DFT results

Calculations on LaO6SbSi (P2_1/m, No. 11) with r2SCAN yield an E_f of -2.57 eV/atom.

Measurements on O3Tm2 (Ia-3) find a formation enthalpy of -1889 kJ/mol (powder, 298.15 K, calorimetry). With HSE06, we obtain for cubic O3Tm2 an E_f of -3.80 eV/atom.